Relaxed structures from a DFT study of Re on Zn's site in ZnTe (F-43m)

They can include metastable forms and reference structures, such as a clean host or a free molecule. Learned potentials proposed many of the starting structures, and made any amorphous part.

A periodic cell (ReTe64Zn63, charge +2, atomic moments summing to 0.8 μB), relaxed in r2SCAN+rVV10:
128
Lattice="-12.1628 0 12.1628 0 12.1628 12.1628 -12.1628 12.1628 0" pbc="T T T"
Zn -6.078 6.082 0.022
Zn -3.067 3.081 0.056
Zn -9.081 9.086 0.052
Zn -3.082 0.064 3.087
Zn -6.094 3.059 3.054
Zn -0.076 3.106 3.101
Zn -9.113 6.076 3.052
Zn -3.055 6.101 3.058
Zn -12.098 9.08 3.09
Zn -6.073 9.116 3.054
Zn -9.089 12.118 3.079
Te -4.56 4.561 4.563
Te -7.602 7.601 4.562
Te -10.643 10.647 4.577
Te -13.676 13.679 4.583
Zn -6.081 0.026 6.081
Zn -9.113 3.058 6.068
Zn -3.05 3.059 6.095
Zn -12.14 6.089 6.077
Zn -6.081 6.086 6.082
Zn -0.021 6.091 6.088
Zn -15.201 9.132 6.091
Zn -9.108 9.115 6.093
Zn -3.054 9.116 6.071
Zn -6.08 12.149 6.082
Zn -12.158 12.164 6.112
Zn -9.123 15.201 6.092
Te -7.601 4.561 7.6
Te -10.643 7.607 7.604
Te -4.56 7.601 7.602
Te -13.685 10.642 7.606
Te -7.604 10.644 7.605
Te -16.72 13.683 7.605
Te -10.639 13.685 7.608
Te -13.681 16.722 7.607
Zn -9.079 0.064 9.076
Zn -12.088 3.104 9.065
Zn -6.068 3.059 9.109
Zn -15.203 6.093 9.129
Zn -9.108 6.1 9.105
Zn -3.049 6.077 9.111
Zn -18.234 9.129 9.128
Zn -12.16 9.13 9.127
Zn -6.09 9.116 9.108
Zn -0.063 9.08 9.075
Zn -3.074 12.118 9.085
Zn -15.2 12.168 9.128
Zn -9.124 12.163 9.128
Zn -12.165 15.202 9.128
Zn -6.09 15.205 9.128
Zn -9.122 18.237 9.132
Te -10.645 4.583 10.645
Te -13.686 7.607 10.641
Te -7.604 7.606 10.641
Te -16.722 10.643 10.643
Te -10.643 10.644 10.644
Te -4.571 10.646 10.642
Te -19.753 13.683 10.645
Te -13.682 13.682 10.644
Te -7.604 13.685 10.642
Te -16.72 16.721 10.642
Te -10.641 16.72 10.643
Te -13.678 19.753 10.647
Zn -9.094 3.082 12.108
Zn -6.085 6.083 12.14
Zn -3.082 9.086 12.111
Zn -12.163 6.116 12.163
Zn -15.201 9.131 12.166
Zn -9.125 9.131 12.16
Zn -18.224 12.166 12.165
Zn -12.163 12.167 12.163
Zn -6.101 12.167 12.162
Zn -15.2 15.202 12.16
Zn -9.126 15.202 12.166
Zn -12.163 18.222 12.163
Re -12.16 24.293 12.166
Te -22.853 13.645 13.632
Te -13.68 4.584 13.682
Te -16.721 7.606 13.685
Te -10.639 7.607 13.685
Te -19.755 10.646 13.684
Te -13.682 10.644 13.683
Te -7.603 10.643 13.683
Te -16.721 13.684 13.684
Te -10.643 13.682 13.682
Te -4.571 13.683 13.682
Te -19.765 16.723 13.681
Te -13.684 16.72 13.684
Te -7.605 16.721 13.684
Te -16.727 19.763 13.683
Te -10.646 19.753 13.679
Te -13.672 22.838 13.652
Zn -9.123 6.094 15.197
Zn -12.165 9.13 15.199
Zn -6.092 9.129 15.198
Zn -15.201 12.163 15.198
Zn -9.126 12.168 15.198
Zn -18.236 15.204 15.198
Zn -12.161 15.202 15.198
Zn -15.203 18.237 15.195
Te -13.682 7.607 16.723
Te -16.721 10.644 16.721
Te -10.64 10.642 16.72
Te -19.764 13.687 16.723
Te -13.686 13.685 16.719
Te -7.605 13.683 16.721
Te -22.8 16.728 16.729
Te -16.725 16.725 16.724
Te -10.643 16.721 16.719
Te -19.765 19.765 16.724
Te -13.69 19.766 16.721
Te -16.726 22.805 16.725
Zn -9.124 9.132 18.234
Zn -12.166 12.165 18.215
Zn -15.202 15.202 18.234
Zn -18.244 18.251 18.244
Te -10.647 13.679 19.746
Te -13.681 10.648 19.751
Te -16.722 13.688 19.768
Te -19.763 16.725 19.765
Te -13.688 16.727 19.762
Te -22.795 19.767 19.77
Te -16.722 19.765 19.765
Te -19.761 22.805 19.764
Te -16.721 16.722 22.808
Te -19.76 19.763 22.806
Te -22.816 22.838 22.838
Te -13.631 13.64 22.862

A periodic cell (ReTe64Zn63, charge -1, atomic moments summing to 1.6 μB), relaxed in r2SCAN+rVV10:
128
Lattice="-12.1628 0 12.1628 0 12.1628 12.1628 -12.1628 12.1628 0" pbc="T T T"
Zn -3.001 0.01 3.005
Zn -6.07 3.04 3.037
Zn -9.116 6.089 3.047
Zn -12.152 9.164 3.037
Te -4.559 4.564 4.563
Te -7.597 7.612 4.567
Te -10.625 10.663 4.562
Te -13.667 13.68 4.555
Zn -12.156 18.197 6.044
Zn -9.125 3.041 6.091
Zn -3.038 3.035 6.072
Zn -12.163 6.117 6.061
Zn -6.079 6.091 6.085
Zn -15.206 9.139 6.078
Zn -3.034 9.144 6.117
Zn -9.104 9.156 6.097
Zn -12.145 12.174 6.088
Te -7.601 4.564 7.604
Te -10.632 7.614 7.599
Te -4.554 7.594 7.609
Te -13.679 10.648 7.603
Te -7.566 10.662 7.601
Te -16.725 13.678 7.603
Te -10.621 13.68 7.617
Te -13.681 16.707 7.6
Zn -6.093 3.035 9.127
Zn -12.1 3.212 9.077
Zn -15.206 6.097 9.122
Zn -9.09 6.121 9.126
Zn -18.251 9.14 9.122
Zn -12.157 9.13 9.125
Zn -6.045 9.146 9.131
Zn -15.2 12.166 9.127
Zn -9.083 12.16 9.135
Zn -12.148 15.201 9.125
Zn -15.194 18.241 9.132
Zn -9.069 18.199 9.134
Zn -9.159 0.012 9.161
Zn -1.952 11.272 10.199
Te -13.682 7.611 10.645
Te -16.724 10.648 10.648
Te -10.634 10.647 10.645
Te -13.679 13.684 10.648
Te -7.565 13.685 10.646
Te -16.726 16.707 10.646
Te -13.683 19.765 10.644
Te -10.59 4.617 10.67
Te -7.576 7.62 10.654
Te -4.521 10.618 10.668
Te -19.774 13.68 10.661
Te -10.632 16.717 10.655
Zn -15.24 3.202 12.223
Zn -18.264 6.117 12.165
Zn -12.152 6.112 12.174
Zn -15.202 9.13 12.17
Zn -9.109 9.135 12.172
Zn -21.294 9.168 12.177
Zn -18.24 12.174 12.181
Zn -12.155 12.164 12.171
Zn -6.035 12.159 12.154
Zn -21.353 15.147 12.201
Zn -15.202 15.201 12.178
Zn -9.101 15.192 12.159
Zn -18.285 18.196 12.17
Zn -12.161 18.257 12.165
Zn -15.298 21.195 12.237
Te -22.929 13.547 13.565
Te -13.674 22.771 13.61
Te -13.655 4.614 13.735
Te -16.728 7.615 13.696
Te -10.623 7.616 13.703
Te -13.681 10.647 13.692
Te -19.766 10.665 13.703
Te -7.581 10.652 13.688
Te -16.711 13.68 13.706
Te -10.635 13.682 13.691
Te -4.532 13.705 13.673
Te -19.794 16.672 13.694
Te -13.672 16.717 13.693
Te -7.597 16.726 13.687
Te -16.771 19.663 13.745
Te -10.636 19.773 13.691
Zn -24.289 15.149 15.142
Zn -15.2 6.12 15.235
Zn -12.154 9.134 15.217
Zn -18.231 9.159 15.225
Zn -21.313 12.234 15.179
Zn -15.192 12.16 15.242
Zn -9.117 12.157 15.208
Zn -18.234 15.207 15.228
Zn -12.168 15.192 15.224
Zn -21.276 18.23 15.213
Zn -18.249 21.275 15.207
Zn -15.196 18.198 15.255
Te -13.672 7.619 16.75
Te -10.637 10.652 16.744
Te -19.758 13.685 16.731
Te -7.599 13.686 16.725
Te -22.793 16.674 16.698
Te -10.64 16.726 16.729
Te -19.756 19.753 16.733
Te -13.685 19.791 16.708
Te -16.711 22.818 16.699
Te -16.726 10.663 16.762
Te -13.682 13.686 16.76
Te -16.708 16.684 16.773
Zn -6.085 12.163 18.241
Zn -21.281 21.275 18.24
Zn -12.169 12.162 18.286
Zn -18.175 12.279 18.316
Zn -15.28 15.11 18.348
Zn -21.26 15.207 18.257
Zn -18.236 18.229 18.255
Te -13.705 16.774 19.713
Te -22.742 19.663 19.72
Te -13.651 10.614 19.798
Te -10.652 13.708 19.791
Te -19.716 16.684 19.784
Te -16.73 19.785 19.762
Te -19.79 22.819 19.778
Te -16.571 13.518 19.918
Zn -18.139 15.11 21.212
Zn -24.25 21.193 21.193
Te -13.793 14.004 22.685
Te -16.773 16.77 22.789
Te -19.781 19.794 22.809
Te -22.881 22.775 22.815
Re -12.463 12.185 24.031

A periodic cell (ReTe27Zn26, atomic moments summing to 0.7 μB), relaxed in r2SCAN+rVV10 with forces of up to 0.23 eV/Å left:
54
Lattice="9.1221 0 -9.1221 0 9.1221 -9.1221 9.1221 9.1221 0" pbc="T T T"
Te 16.763 16.76 -16.79
Te 10.689 10.599 -16.673
Te 13.685 13.684 -16.729
Zn 9.11 12.155 -15.195
Zn 18.233 15.217 -15.221
Te 10.631 7.58 -13.678
Te 7.587 10.623 -13.691
Te 13.683 10.645 -13.685
Te 10.639 13.682 -13.682
Te 16.713 13.679 -13.696
Te 13.674 16.714 -13.692
Zn 9.116 9.125 -12.166
Zn 12.151 12.158 -12.168
Zn 15.196 15.202 -12.169
Te 13.656 7.579 -10.653
Te 4.547 10.62 -10.653
Te 16.687 10.559 -10.683
Te 7.588 13.664 -10.655
Te 13.67 13.676 -10.655
Te 10.618 4.519 -10.641
Te 7.594 7.591 -10.65
Te 10.635 10.633 -10.646
Te 10.576 16.753 -10.61
Re 9.136 0.086 -9.11
Zn 9.112 6.073 -9.131
Zn 6.077 9.124 -9.127
Zn 12.156 9.121 -9.126
Zn 15.188 12.137 -9.141
Zn 3.046 12.153 -9.127
Zn 9.118 12.169 -9.125
Zn 12.142 15.213 -9.136
Te 7.6 4.518 -7.627
Te 4.56 7.579 -7.616
Te 10.63 7.588 -7.613
Te 7.596 10.632 -7.609
Te 13.674 10.627 -7.607
Te 10.639 13.673 -7.604
Zn 6.074 6.055 -6.107
Zn 12.152 6.08 -6.093
Zn 9.118 9.122 -6.088
Zn 15.2 9.114 -6.097
Zn 6.078 12.161 -6.092
Zn 12.159 12.166 -6.087
Zn 3.083 9.074 -6.038
Te 4.553 4.546 -4.567
Te 7.587 7.574 -4.594
Te 10.64 10.63 -4.573
Zn 6.036 9.076 -3.089
Zn 9.106 12.14 -3.058
Zn 6.068 3.034 -3.046
Zn 3.02 6.056 -3.04
Zn 9.107 6.085 -3.047
Zn 12.146 9.112 -3.048
Zn 6.082 6.092 -0.01

A periodic cell (ReTe27Zn26, charge +3, net moment 2 μB), relaxed in HSE06:
54
Lattice="9.1221 0 -9.1221 0 9.1221 -9.1221 9.1221 9.1221 0" pbc="T T T"
Te 10.553 10.572 -16.821
Te 13.683 13.677 -16.697
Te 16.73 16.751 -16.731
Te 10.638 7.612 -13.66
Te 7.616 10.628 -13.65
Te 13.684 10.683 -13.682
Te 10.67 13.678 -13.681
Te 16.7 13.677 -13.683
Te 13.683 16.696 -13.683
Zn 6.105 6.104 -12.139
Zn 9.129 9.12 -12.122
Zn 12.139 12.147 -12.135
Te 13.684 13.677 -10.665
Te 10.634 4.592 -10.635
Te 7.605 7.602 -10.639
Te 13.66 7.611 -10.638
Te 4.595 10.628 -10.63
Te 10.638 10.636 -10.637
Te 16.8 10.59 -10.558
Te 7.614 13.659 -10.63
Te 10.641 16.752 -10.628
Zn 9.123 6.125 -9.121
Zn 6.122 9.12 -9.116
Zn 12.124 9.118 -9.127
Zn 9.121 12.129 -9.122
Re 9.113 18.167 -9.13
Zn 6.004 3.125 -9.005
Zn 3.114 6.019 -9.02
Te 7.609 4.592 -7.608
Te 4.586 7.612 -7.605
Te 10.639 7.601 -7.604
Te 7.606 10.635 -7.606
Te 13.649 10.626 -7.615
Te 10.627 13.657 -7.615
Zn 3.044 3.059 -6.075
Zn 6.064 6.08 -6.06
Zn 12.142 6.105 -6.102
Zn 9.115 9.117 -6.118
Zn 6.108 12.147 -6.105
Zn 6.002 0.118 -6
Zn 9.01 3.13 -5.997
Zn 0.097 6.021 -6.009
Zn 3.113 9.043 -6.009
Te 4.559 4.549 -4.562
Te 7.605 7.61 -4.581
Te 10.627 10.626 -4.593
Zn 3.122 0.117 -3.119
Zn 0.113 3.125 -3.118
Zn 9.032 6.023 -3.106
Zn 3.06 6.081 -3.058
Zn 6.015 9.047 -3.105
Zn 6.077 3.063 -3.046
Zn 3.124 3.129 -0.115
Zn 6.012 6.021 -0.094

A periodic cell (ReTe27Zn26, charge +2, net moment 1 μB), relaxed in HSE06:
54
Lattice="9.1221 0 -9.1221 0 9.1221 -9.1221 9.1221 9.1221 0" pbc="T T T"
Te 10.579 10.585 -16.792
Te 13.673 13.669 -16.717
Te 16.72 16.74 -16.748
Te 10.64 7.611 -13.664
Te 7.614 10.633 -13.657
Te 13.682 10.665 -13.683
Te 10.668 13.679 -13.678
Te 16.7 13.677 -13.687
Te 13.683 16.711 -13.683
Zn 6.093 6.099 -12.142
Zn 9.127 9.123 -12.13
Zn 12.154 12.15 -12.138
Te 10.638 4.588 -10.639
Te 7.601 7.603 -10.639
Te 13.669 7.609 -10.642
Te 4.581 10.639 -10.637
Te 10.642 10.636 -10.635
Te 16.781 10.596 -10.583
Te 7.611 13.665 -10.635
Te 13.691 13.671 -10.646
Te 10.651 16.745 -10.614
Zn 3.089 6.043 -9.052
Zn 9.123 6.116 -9.12
Zn 6.101 9.125 -9.121
Zn 12.145 9.124 -9.12
Zn 9.122 12.141 -9.121
Re 9.115 18.18 -9.127
Zn 6.059 3.079 -9.049
Te 7.607 4.587 -7.603
Te 4.577 7.61 -7.599
Te 10.642 7.603 -7.604
Te 7.601 10.636 -7.607
Te 13.663 10.638 -7.606
Te 10.631 13.664 -7.609
Zn 3.041 3.057 -6.072
Zn 6.068 6.083 -6.065
Zn 12.153 6.099 -6.099
Zn 9.117 9.122 -6.11
Zn 6.092 12.15 -6.103
Zn 6.037 0.084 -6.032
Zn 9.04 3.107 -6.021
Zn 0.075 6.04 -6.026
Zn 3.074 9.078 -6.043
Te 4.559 4.554 -4.561
Te 7.605 7.609 -4.577
Te 10.629 10.632 -4.586
Zn 3.089 0.084 -3.088
Zn 0.086 3.106 -3.097
Zn 9.054 6.043 -3.089
Zn 3.057 6.085 -3.052
Zn 6.049 9.079 -3.077
Zn 6.082 3.059 -3.047
Zn 3.064 3.077 -0.07
Zn 6.034 6.042 -0.064

A periodic cell (ReTe27Zn26, net moment 1 μB), relaxed in HSE06:
54
Lattice="9.1221 0 -9.1221 0 9.1221 -9.1221 9.1221 9.1221 0" pbc="T T T"
Te 16.796 16.787 -16.807
Te 10.711 10.609 -16.666
Te 13.703 13.703 -16.738
Zn 9.135 12.171 -15.193
Te 10.648 7.598 -13.681
Te 7.607 10.643 -13.689
Te 13.692 10.681 -13.692
Te 10.655 13.703 -13.687
Te 16.736 13.7 -13.699
Te 13.693 16.75 -13.692
Zn 6.089 6.099 -12.174
Zn 9.13 9.135 -12.167
Zn 12.163 12.184 -12.161
Te 13.677 7.596 -10.654
Te 16.686 10.574 -10.698
Te 7.61 13.692 -10.656
Te 10.637 4.542 -10.642
Te 7.607 7.602 -10.648
Te 4.565 10.643 -10.649
Te 10.648 10.645 -10.649
Te 13.685 13.697 -10.645
Te 10.575 16.784 -10.592
Re 9.143 0.12 -9.121
Zn 3.032 6.118 -9.13
Zn 9.13 6.089 -9.128
Zn 6.092 9.138 -9.129
Zn 12.17 9.134 -9.129
Zn 3.06 12.173 -9.123
Zn 9.132 12.184 -9.133
Zn 15.206 12.156 -9.14
Te 7.617 4.536 -7.621
Te 4.577 7.598 -7.608
Te 10.646 7.603 -7.61
Te 7.611 10.649 -7.613
Te 13.687 10.643 -7.609
Te 10.649 13.691 -7.611
Zn 6.11 0.011 -6.109
Zn 3.047 3.055 -6.089
Zn 0.011 6.117 -6.108
Zn 6.097 6.072 -6.101
Zn 12.181 6.103 -6.092
Zn 9.13 9.137 -6.09
Zn 6.101 12.187 -6.1
Zn 3.104 9.095 -6.028
Te 4.565 4.56 -4.568
Te 7.602 7.597 -4.584
Te 10.647 10.644 -4.568
Zn 6.031 9.097 -3.103
Zn 9.117 12.161 -3.052
Zn 3.029 0.008 -3.029
Zn 6.089 3.053 -3.046
Zn 3.036 6.074 -3.038
Zn 9.13 6.112 -3.045
Zn 6.108 6.114 -0.016

A periodic cell (ReTe27Zn26, charge -1, net moment 2 μB), relaxed in HSE06:
54
Lattice="9.1221 0 -9.1221 0 9.1221 -9.1221 9.1221 9.1221 0" pbc="T T T"
Zn 12.156 12.176 -18.212
Te 16.821 16.712 -16.812
Te 10.66 10.651 -16.697
Te 13.688 13.697 -16.715
Zn 15.274 18.189 -15.267
Zn 12.159 9.14 -15.202
Zn 9.15 12.18 -15.204
Zn 15.197 12.173 -15.195
Zn 12.179 15.226 -15.189
Te 10.642 7.588 -13.694
Te 7.606 10.632 -13.706
Te 13.683 10.646 -13.683
Te 10.655 13.696 -13.678
Te 16.712 13.698 -13.687
Te 13.683 16.771 -13.681
Zn 6.067 6.104 -12.172
Zn 12.163 6.091 -12.157
Zn 9.127 9.127 -12.178
Zn 15.208 9.138 -12.162
Zn 6.071 12.131 -12.168
Zn 12.172 12.172 -12.167
Zn 18.218 12.181 -12.16
Zn 9.135 15.201 -12.139
Zn 12.093 18.19 -12.095
Te 16.707 10.649 -10.671
Te 7.589 13.651 -10.654
Te 10.642 4.56 -10.641
Te 7.599 7.608 -10.643
Te 13.699 7.59 -10.64
Te 4.532 10.631 -10.637
Te 10.648 10.635 -10.647
Te 13.678 13.698 -10.647
Te 10.542 16.716 -10.553
Zn 15.213 12.175 -9.152
Re 9.119 0.082 -9.121
Zn 9.123 6.089 -9.12
Zn 6.062 9.127 -9.116
Zn 12.183 9.127 -9.124
Zn 9.123 12.167 -9.12
Zn 6.111 15.205 -9.105
Zn 12.132 15.206 -9.136
Te 7.601 4.559 -7.603
Te 4.544 7.589 -7.603
Te 10.645 7.608 -7.6
Te 7.595 10.635 -7.597
Te 13.713 10.63 -7.607
Te 10.655 13.65 -7.588
Zn 6.083 6.091 -6.084
Zn 9.119 9.128 -6.063
Zn 12.176 12.131 -6.072
Zn 9.111 15.201 -6.103
Te 4.561 4.549 -4.56
Te 7.602 7.588 -4.55
Te 10.638 10.633 -4.537

A periodic cell (ReTe27Zn26, charge -2, net moment 3 μB), relaxed in HSE06:
54
Lattice="9.1221 0 -9.1221 0 9.1221 -9.1221 9.1221 9.1221 0" pbc="T T T"
Te 16.875 16.85 -16.872
Te 10.706 10.624 -16.747
Te 13.743 13.761 -16.707
Zn 9.174 12.08 -15.227
Zn 15.229 18.095 -15.222
Zn 12.271 15.278 -15.121
Te 10.654 7.58 -13.696
Te 7.595 10.601 -13.709
Te 13.711 10.627 -13.712
Te 10.678 13.63 -13.748
Te 16.699 13.767 -13.746
Te 13.611 16.883 -13.603
Zn 18.172 12.199 -12.268
Zn 15.126 15.28 -12.258
Zn 9.114 9.107 -12.172
Zn 6.056 12.104 -12.163
Zn 12.187 12.158 -12.183
Zn 9.119 15.074 -12.18
Te 10.781 16.431 -10.789
Te 10.654 4.501 -10.651
Te 13.699 7.582 -10.651
Te 4.532 10.593 -10.674
Te 10.657 10.616 -10.655
Te 16.748 10.629 -10.71
Te 13.748 13.629 -10.672
Te 7.598 7.565 -10.649
Te 7.569 13.615 -10.643
Zn 15.23 12.08 -9.167
Zn 9.142 6.048 -9.134
Zn 6.045 9.102 -9.141
Zn 12.175 9.107 -9.109
Zn 9.122 12.135 -9.122
Zn 3.152 12.18 -9.054
Zn 12.175 15.077 -9.123
Zn 6.18 15.268 -9.095
Te 7.621 4.494 -7.619
Te 4.55 7.537 -7.621
Te 10.653 7.566 -7.591
Te 7.596 10.591 -7.602
Te 13.711 10.6 -7.59
Te 10.641 13.616 -7.572
Zn 9.1 15.268 -6.175
Zn 6.111 6.055 -6.111
Zn 3.055 9.115 -6.099
Zn 12.169 12.111 -6.057
Zn 6.101 12.18 -6.102
Zn 9.138 9.104 -6.046
Te 4.573 4.54 -4.571
Te 7.618 7.54 -4.553
Te 10.655 10.616 -4.541
Zn 6.101 9.116 -3.054
Zn 3.036 6.057 -3.03
Zn 1.921 0.926 -1.942
Re 0.287 0.004 -0.292

A periodic cell (ReTe27Zn26, charge -3, net moment 2 μB), relaxed in HSE06:
54
Lattice="9.1221 0 -9.1221 0 9.1221 -9.1221 9.1221 9.1221 0" pbc="T T T"
Te 16.934 16.855 -16.929
Te 10.686 10.606 -16.775
Te 13.739 13.77 -16.706
Zn 15.266 18.024 -15.258
Zn 9.194 12.069 -15.239
Zn 12.269 15.279 -15.108
Te 10.651 7.569 -13.699
Te 7.595 10.592 -13.729
Te 13.711 10.626 -13.715
Te 10.677 13.632 -13.749
Te 16.695 13.776 -13.742
Te 13.607 16.897 -13.599
Zn 18.151 12.185 -12.261
Zn 15.112 15.282 -12.255
Zn 9.114 9.106 -12.183
Zn 6.069 12.09 -12.168
Zn 12.195 12.165 -12.193
Zn 9.148 15.082 -12.141
Te 10.782 16.469 -10.788
Te 4.529 10.594 -10.687
Te 10.659 10.615 -10.658
Te 16.779 10.607 -10.69
Te 13.75 13.629 -10.67
Te 10.648 4.496 -10.648
Te 7.594 7.571 -10.647
Te 13.701 7.572 -10.648
Te 7.565 13.61 -10.645
Zn 15.245 12.066 -9.189
Zn 12.138 15.081 -9.153
Zn 9.141 6.048 -9.131
Zn 6.026 9.109 -9.141
Zn 12.185 9.107 -9.109
Zn 9.119 12.137 -9.12
Zn 6.196 15.268 -9.074
Zn 3.143 12.166 -9.038
Te 7.618 4.495 -7.617
Te 4.534 7.533 -7.626
Te 10.651 7.573 -7.587
Te 7.59 10.591 -7.596
Te 13.732 10.592 -7.593
Te 10.645 13.61 -7.569
Zn 9.08 15.267 -6.192
Zn 6.113 6.07 -6.112
Zn 3.029 9.135 -6.113
Zn 12.175 12.096 -6.07
Zn 6.093 12.188 -6.096
Zn 9.138 9.112 -6.026
Te 4.577 4.535 -4.575
Te 7.622 7.537 -4.536
Te 10.667 10.619 -4.537
Zn 3.032 6.051 -3.026
Zn 6.112 9.138 -3.03
Zn 1.872 0.978 -1.891
Re 0.266 0.023 -0.268

A periodic cell (ReTe27Zn26, charge +1, net moment 2 μB), relaxed in HSE06:
54
Lattice="9.1221 0 -9.1221 0 9.1221 -9.1221 9.1221 9.1221 0" pbc="T T T"
Te 16.795 16.795 -16.789
Te 13.704 13.708 -16.731
Te 10.719 10.582 -16.649
Te 10.658 7.596 -13.654
Te 7.62 10.643 -13.674
Te 13.691 10.688 -13.69
Te 10.666 13.707 -13.681
Te 16.72 13.706 -13.698
Te 13.691 16.746 -13.691
Zn 6.087 6.109 -12.161
Zn 9.134 9.132 -12.147
Zn 12.159 12.178 -12.15
Te 13.669 7.594 -10.653
Te 16.667 10.563 -10.732
Te 7.617 13.69 -10.653
Te 10.636 4.538 -10.628
Te 7.61 7.605 -10.645
Te 4.58 10.645 -10.649
Te 10.649 10.65 -10.643
Te 13.68 13.704 -10.648
Te 10.584 16.796 -10.599
Re 9.133 0.146 -9.127
Zn 3.038 6.107 -9.103
Zn 9.129 6.098 -9.128
Zn 6.099 9.134 -9.128
Zn 12.16 9.131 -9.132
Zn 3.08 12.177 -9.138
Zn 9.128 12.174 -9.131
Zn 15.188 12.168 -9.123
Te 7.622 4.535 -7.632
Te 4.587 7.596 -7.611
Te 10.647 7.604 -7.616
Te 13.678 10.643 -7.614
Te 7.608 10.651 -7.618
Te 10.641 13.69 -7.613
Zn 6.091 0.048 -6.084
Zn 3.045 3.06 -6.09
Zn 6.091 6.05 -6.11
Zn 0.051 6.099 -6.069
Zn 12.174 6.111 -6.097
Zn 9.123 9.132 -6.112
Zn 6.102 12.179 -6.106
Zn 9.103 3.079 -6.043
Zn 3.131 9.058 -6.001
Te 4.567 4.555 -4.572
Te 7.599 7.591 -4.611
Te 10.638 10.642 -4.589
Zn 3.047 0.049 -3.053
Zn 0.039 3.073 -3.087
Zn 6.093 3.06 -3.05
Zn 9.092 6.099 -3.069
Zn 6.008 9.054 -3.14
Zn 3.045 6.051 -3.031
Zn 6.1 6.106 -0.036

A periodic cell (ReTe27Zn26, charge +1), relaxed in HSE06 with forces of up to 0.23 eV/Å left:
54
Lattice="9.1221 0 -9.1221 0 9.1221 -9.1221 9.1221 9.1221 0" pbc="T T T"
Te 10.626 10.612 -16.755
Te 13.687 13.688 -16.725
Te 16.75 16.747 -16.749
Te 10.654 7.612 -13.675
Te 7.62 10.648 -13.672
Te 13.689 10.679 -13.692
Te 10.661 13.687 -13.697
Te 16.724 13.688 -13.686
Te 13.691 16.744 -13.691
Zn 6.094 6.109 -12.163
Zn 9.134 9.131 -12.15
Zn 12.161 12.173 -12.159
Te 10.654 4.578 -10.652
Te 13.68 7.611 -10.653
Te 13.694 13.687 -10.655
Te 7.612 7.605 -10.646
Te 4.586 10.649 -10.643
Te 16.754 10.612 -10.631
Te 10.648 10.651 -10.647
Te 7.617 13.693 -10.646
Te 10.63 16.747 -10.636
Zn 6.073 3.067 -9.098
Zn 3.071 6.082 -9.094
Zn 9.13 6.097 -9.129
Zn 6.104 9.13 -9.127
Zn 12.156 9.129 -9.133
Zn 9.13 12.171 -9.13
Re 9.128 18.216 -9.133
Te 7.606 4.577 -7.608
Te 4.579 7.612 -7.608
Te 10.646 7.604 -7.615
Te 13.674 10.646 -7.619
Te 7.61 10.651 -7.615
Te 10.642 13.692 -7.616
Zn 6.074 0.068 -6.069
Zn 3.045 3.061 -6.093
Zn 9.097 3.072 -6.069
Zn 0.046 6.081 -6.058
Zn 6.08 6.082 -6.084
Zn 12.168 6.11 -6.095
Zn 3.079 9.099 -6.057
Zn 9.125 9.13 -6.109
Zn 6.101 12.174 -6.099
Te 4.567 4.555 -4.571
Te 7.605 7.611 -4.585
Te 10.638 10.645 -4.589
Zn 3.066 0.068 -3.067
Zn 0.044 3.072 -3.067
Zn 3.06 6.082 -3.053
Zn 9.095 6.08 -3.08
Zn 6.057 9.099 -3.083
Zn 6.093 3.064 -3.045
Zn 3.067 3.069 -0.039
Zn 6.067 6.08 -0.042

A periodic cell (ReTe27Zn26, charge -1), relaxed in HSE06:
54
Lattice="9.1221 0 -9.1221 0 9.1221 -9.1221 9.1221 9.1221 0" pbc="T T T"
Zn 12.178 12.137 -18.197
Zn 15.243 15.268 -18.213
Te 16.84 16.853 -16.873
Te 13.693 13.711 -16.724
Te 10.803 10.606 -16.537
Zn 18.187 15.27 -15.264
Zn 15.247 18.199 -15.256
Zn 9.15 12.144 -15.163
Zn 15.198 12.187 -15.201
Zn 12.168 15.211 -15.186
Te 10.626 7.553 -13.658
Te 7.59 10.617 -13.678
Te 13.679 10.674 -13.671
Te 10.633 13.713 -13.655
Te 16.727 13.696 -13.687
Te 13.678 16.751 -13.675
Zn 9.121 9.117 -12.155
Zn 18.164 12.094 -12.15
Zn 15.186 15.202 -12.166
Zn 6.076 12.143 -12.147
Zn 12.151 12.187 -12.149
Zn 9.136 15.266 -12.109
Zn 12.094 18.192 -12.105
Te 13.648 7.561 -10.653
Te 16.664 10.48 -10.693
Te 10.61 4.476 -10.626
Te 7.6 7.579 -10.63
Te 4.545 10.615 -10.636
Te 10.631 10.64 -10.634
Te 7.581 13.686 -10.647
Te 13.666 13.697 -10.62
Te 10.476 16.85 -10.513
Zn 15.206 12.093 -9.189
Zn 12.085 15.269 -9.163
Zn 9.116 6.04 -9.114
Zn 6.072 9.116 -9.109
Zn 12.158 9.111 -9.125
Zn 9.108 12.189 -9.118
Re 9.196 0.28 -9.036
Te 7.604 4.478 -7.619
Te 4.569 7.553 -7.602
Te 10.626 7.58 -7.603
Te 7.592 10.639 -7.597
Te 13.673 10.623 -7.602
Te 10.631 13.691 -7.595
Zn 6.093 6.018 -6.105
Zn 9.104 9.111 -6.071
Zn 12.14 12.148 -6.089
Zn 3.137 9.019 -5.968
Te 4.548 4.525 -4.559
Te 7.575 7.56 -4.581
Te 10.629 10.621 -4.556
Zn 6.006 9.078 -3.101
Zn 3.003 6.017 -3.013
